Simulation summary

With rev-vdW-DF2, we obtain for ordered MoS0.25Se1.75 in Pm (+0.75% biaxial strain in the (001) plane) (remark: doubtful) an electron band mass of 0.62 m0.
With PBE, we obtain for Ti6Fe16Sn7 in Fm-3m a lattice parameter along the a axis of 12.31 angstrom.
Calculations on SnSi2O6 in C2/c (+0.5% biaxial strain in the (100) plane) with rigid-ion Morse (force field) yield a strain energy of 0.521 meV/atom and an average in-plane stress (tensile positive) of 1.360 GPa.
Calculations on NbMoAl10 in R-3 with r2SCAN yield a mean density of states in a window of roughly ±0.4 eV centred on E_F of 0.203 states/eV per atom.
With PBE+D3(BJ), we obtain for trigonal selenium (+1.6% biaxial strain in the (0001) plane) a volume of 25.0 Å3/atom. Experimentally, unstrained Se (P3121) has a volume of 26.10 Å³/atom (diffraction).
With SevenNet-0 (machine-learned potential), we obtain for NiCuZn4 in P6/mmm a volume of 13.1 Å3/atom.
With PBEsol, we obtain for Cs2SiTe4 in P-1 an electron band mass of 0.67 m0.
Calculations on Hg4BeTe5 in Imm2 with LDA yield a density ρ of 7.808 g/cm^3, a mean nearest-neighbour distance of 2.643 angstrom, a lattice parameter along the a axis of 4.427 angstrom, a b of 22.16 angstrom, a c-axis length of 6.285 angstrom and a mean bond length between the Be site and its 4 nearest neighbours of 2.471 angstrom.
Calculations on Ge2Sb2Te5 (GST-225) in P1 (P1 order with 56% unlike pairs) with PET-OMAD-S (machine-learned potential) yield an E − E(Cm ordering) of -1.923 meV/atom.
With MACE-MPA-0 (machine-learned potential), we obtain for ordered BaHf0.5Zr0.5P2 in P4mm (remark: without LO-TO splitting) a highest Γ-point phonon frequency of 362 cm^-1.
With GFN1-xTB (tight binding), we obtain for ZrS2 (zirconium(IV) sulfide) in P42/nmc a volume of 21.0 Å3/atom.
With MEAM (force field), we obtain for 2H-aluminum nitride a bulk modulus B of 236 GPa. Experimentally, it has a bulk modulus of 207.9 GPa (wurtzite).
With PET-OMat-S (machine-learned potential), we obtain for ordered Hf1.5Ti0.5N in Cc a bulk modulus B of 187 GPa.
Calculations on Ta3MoVC5 in R3m with r2SCAN yield a mean density of states in a window of roughly ±0.2 eV centred on E_F of 0.432 states/eV per atom.
Calculations on CaCH2S3Cl in C2/m with HSE06@PBE yield a computed lowest direct bandgap of 1.283 eV.
With GFN1-xTB (tight binding), we obtain for Ga3Al4PAs6 in Cm (-1% biaxial strain in the (100) plane) a volume of 22.2 Å3/atom.